Computed values

crystal	symmetry	method	remark	result	measured
Ta4OTe9I4	C2/c	hybrid DFT (HSE06)	-	theoretical minimum direct energy gap 1.10 eV; bandgap calculated with spin–orbit coupling (SOC) 1.07 eV; theoretical smallest direct gap including spin–orbit coupling (SOC) 1.08 eV	-
xenotime-type HoAsO4	-	hybrid DFT (HSE06)	4f levels left out	theoretical minimum direct energy gap 6.07 eV	-
AgMnSnS4	Imma	hybrid DFT (HSE06)	-	theoretical minimum direct energy gap 0.86 eV; bandgap calculated with spin–orbit coupling (SOC) 0.72 eV	-
K2InAs2	C2/m	hybrid DFT (HSE06)	-	theoretical minimum direct energy gap 0.12 eV; bandgap calculated with spin–orbit coupling (SOC) 0.11 eV; theoretical smallest direct gap including spin–orbit coupling (SOC) 0.13 eV	-
Bi17W3O33	P1	r²SCAN+U	-	theoretical minimum direct energy gap 1.41 eV; bandgap calculated with spin–orbit coupling (SOC) 1.14 eV	-
Eu2GaO3F	P4/nmm	hybrid DFT (HSE06)	-	theoretical minimum direct energy gap 1.42 eV	-
FrCm(SO4)2	P-3	DFT (r2SCAN)	-	theoretical minimum direct energy gap 4.36 eV; bandgap calculated with spin–orbit coupling (SOC) 3.78 eV	-
CaAgFeF6	P4_2nm	r²SCAN+U	-	theoretical minimum direct energy gap 2.02 eV	-
SrLaAgTe3	C2/m	hybrid DFT (HSE06)	-	theoretical minimum direct energy gap 1.30 eV; bandgap calculated with spin–orbit coupling (SOC) 1.07 eV; theoretical smallest direct gap including spin–orbit coupling (SOC) 1.22 eV	-
FrMnP	P4/nmm	r²SCAN+rVV10	-	theoretical minimum direct energy gap 0.83 eV; bandgap calculated with spin–orbit coupling (SOC) 0.83 eV	-
LiMo3O4(PO4)3	P-1	r²SCAN+U	-	theoretical minimum direct energy gap 1.86 eV	-
Th3PN3	R-3	hybrid DFT (HSE06)	-	theoretical minimum direct energy gap 1.25 eV; bandgap calculated with spin–orbit coupling (SOC) 1.13 eV; theoretical smallest direct gap including spin–orbit coupling (SOC) 1.22 eV	-
RbTbCdTe3	Cmcm	hybrid DFT (HSE06)	4f levels left out	theoretical minimum direct energy gap 2.22 eV; bandgap calculated with spin–orbit coupling (SOC) 1.92 eV; theoretical smallest direct gap including spin–orbit coupling (SOC) 1.98 eV	-
Rb2K(CO3)2	C2/m	hybrid DFT (HSE06)	-	theoretical minimum direct energy gap 0.25 eV	-
KCdZn2(BO3)2F	P-31c	DFT (r2SCAN)	-	theoretical minimum direct energy gap 3.77 eV	-
Cd4BeS5	I-4	GW (G0W0 from r²SCAN)	-	theoretical minimum direct energy gap 2.91 eV; Z_VBM 0.77; spectral weight of the quasiparticle peak at the CBM 0.81; bandgap calculated with spin–orbit coupling (SOC) 2.90 eV; theoretical smallest direct gap including spin–orbit coupling (SOC) 2.90 eV	-
Ba2CrNbO6	P63/mmc	hybrid DFT (HSE06)	-	theoretical minimum direct energy gap 3.30 eV	-
CsNpO2(CO3)	P6_3/mmc	hybrid DFT (HSE06)	-	theoretical minimum direct energy gap 4.12 eV	-
KAmO4	C2/c	DFT (r2SCAN)	-	theoretical minimum direct energy gap 0.56 eV; bandgap calculated with spin–orbit coupling (SOC) 0.37 eV	-
FrAs4O6At	P6/mmm	hybrid DFT (HSE06)	-	theoretical minimum direct energy gap 3.74 eV; bandgap calculated with spin–orbit coupling (SOC) 2.91 eV; theoretical smallest direct gap including spin–orbit coupling (SOC) 3.41 eV	-
K2AcIrO6	C2/m	hybrid DFT (HSE06)	-	theoretical minimum direct energy gap 0.97 eV	-
C6H12CaO14P2	P-1	GW (G0W0 from r²SCAN)	-	theoretical minimum direct energy gap 6.83 eV; Z_VBM 0.81; spectral weight of the quasiparticle peak at the CBM 0.83	-
Ba2YGaTe5	Cmc2_1	hybrid DFT (HSE06)	-	theoretical minimum direct energy gap 1.08 eV; bandgap calculated with spin–orbit coupling (SOC) 0.82 eV; theoretical smallest direct gap including spin–orbit coupling (SOC) 0.82 eV	band gap = 1.08 eV (powder, diffuse reflectance)
UOCl4	I4/m	hybrid DFT (HSE06)	-	theoretical minimum direct energy gap 3.03 eV; bandgap calculated with spin–orbit coupling (SOC) 2.57 eV; theoretical smallest direct gap including spin–orbit coupling (SOC) 2.77 eV	-